DFT results

tetragonal calcium zirconium titanium oxide Ca₂ZrTiO₆ (P4/mmm, No. 123), in the unit cell of Pb₂ZrTiO₆ by PBE0 -> computed direct gap E_g,dir 4.730 eV
wurtzite CdS (P6₃mc, No. 186) by LDA -> computed direct gap E_g,dir 1.026 eV; vs measured: band gap = 2.42 eV
hexagonal strontium calcium oxide SrCaO₂ (P6̄m2, No. 187) by r2SCAN+D3(BJ) -> computed direct gap E_g,dir 3.876 eV
cubic nickel oxide NiO₂ (Fd3̄m, No. 227) by r2SCAN0 -> computed direct gap E_g,dir 3.701 eV
wurtzite GaAs (P6₃mc, No. 186) by GW (G0W0@PBE) -> computed direct gap E_g,dir 1.272 eV; vs measured: GaAs (cubic, F-43m): band gap = 1.4 eV (298 K)
tetragonal Al₂PAs (P4̄m2, No. 115), [100], [001] shear strain component = +3.6% by PBE0 -> computed direct gap E_g,dir 2.741 eV
triclinic Si₃GeN₄SeO (P1, No. 1), (100) in-plane biaxial strain of -0.75% by PBE0@PBE -> computed direct gap E_g,dir 5.755 eV
SrAl2HfO6 (Imm2) by LDA -> computed direct gap E_g,dir 3.936 eV
monoclinic BaNCTeCl (P2₁/m, No. 11), (100) in-plane biaxial strain of +1.2% by HSE06@PBE -> computed direct gap E_g,dir 3.647 eV
monoclinic SnSi₃O₈ (C2, No. 5), (001) in-plane biaxial strain of +1% by PBE+D3 -> computed direct gap E_g,dir 3.510 eV
diamond (C) by LDA -> computed direct gap E_g,dir 5.614 eV; vs measured: smallest direct gap = 7.3 eV (diamond, 298 K)
monoclinic tantalum niobium oxide TaNbO₅ (Pm, No. 6), -2% uniaxial deformation along [001] by HSEsol -> computed direct gap E_g,dir 4.221 eV